When BaPdZn2Si (I4mm) (+1.5% shear strain between [110] and [001]) is calculated with r2SCAN meta-GGA, the lowest q = 0 optical phonon frequency ν_opt (minus sign if imaginary) is 78.65 cm-1.
When ZrW2Mo5 (No. 139) is calculated with r2SCAN meta-GGA, the lowest q = 0 optical phonon frequency ν_opt (minus sign if imaginary) is 122.4 cm-1.
We ran HSE06 hybrid DFT on Sc2GaAlN4 (No. 10) (uniaxial strain ∥ [100]: +1%) and found that its calculated lowest direct band-gap energy E_dir is 2.312 eV.
When RuCo2Ga3 (No. 123) is calculated with AM05, the D(E) averaged from about 0.2 eV below to about 0.2 eV above E_F is 0.497 states/eV per atom.
We ran DFT-LDA on cubic BaF2 (Fm-3m) (-2% biaxial strain in the (001) plane) and found that its calculated lowest direct band-gap energy E_dir is 6.725 eV. In the lab, unstrained BaF2 (Fm-3m) shows a smallest direct gap of 11.0 eV (far-UV reflectance).
We ran r2SCAN meta-GGA on TlGa4AlSb6 (P3m1) and found that its cell volume per atom is 30 Å³ per atom.
We ran PET-OMAD-S+D3(BJ) (machine-learned potential) on Sr2ZnSbBi (No. 59) and found that its cell volume per atom is 30 Å³ per atom.
When Sn3Pb2Si3 (No. 38) (at a pressure of 2 GPa) is calculated with HSE06 hybrid DFT, the calculated E_gap is 0.0 eV.